Simulation summary

mTASK gives magnesium telluride [P42/mnm, tetragonal] (P = 4 GPa) (remark: doubtful: the result may have an error that comes from the set-up or the analysis) a calculated smallest direct gap of 2.423 eV. Experimentally, MgTe (F-43m) at ambient pressure has a band gap of 3.6 eV.
HSE06 hybrid DFT predicts that Hf2Mn3Fe [R-3m] (remark: doubtful) has a bulk elastic modulus of 103 GPa.
HSEsol predicts that Ti2Pd3 [C2/m] has a calculated Eg of 0.00 eV.
DD-PBE0 gives zirconium(II) fluoride [R3m, rhombohedral] a calculated Eg of 2.44 eV.
r2SCAN meta-GGA predicts that Al4Si4As3P [Cm] has a hole effective mass mh* harmonically averaged over directions of 0.261 m_e, a highest zone-center phonon frequency of the computed cell of 480.5 cm^-1 and an AlSiP–AlSiAs mixing energy (P3m1 endmembers as reference) of 0.571 meV per atom.
r2SCAN meta-GGA gives Ba3 S6 Ti2 [I4/mmm, tetragonal] ((001) in-plane biaxial strain of +1%, no out-of-plane cell relaxation) (remark: doubtful: the k-mesh, or the interpolation on it, may be too coarse) a lowest zone-centre optic mode frequency (negative when imaginary) of -119.3 cm^-1.
r2SCAN meta-GGA gives Mg8 Se1 Te7 [P3m1, trigonal] a mean atomic volume of 32.8 Å³ per atom.
r2SCAN meta-GGA gives Pb5 S6 Sr1 [C2/m, monoclinic] a hole effective mass mh* harmonically averaged over directions of 0.334 m_e.
N12 gives TaZn5 [P-62m] (on the lattice of TaAu5) a calculated Eg of 0.00 eV.
HSEsol gives α-NaFeO2-type SrHfN2 (-1% isotropic strain within the (0001) plane) a calculated Eg of 1.01 eV.
r2SCAN meta-GGA gives Br4 Cs4 Fr1 H1 [I4/m, tetragonal] a mean atomic volume of 46.9 Å³ per atom.
rev-vdW-DF2 gives Al2 Mo1 Pt1 [P4/mmm, tetragonal] (-1% isotropic strain within the (001) plane) (remark: without LO-TO splitting) a highest Γ-point phonon frequency of 356 cm^-1.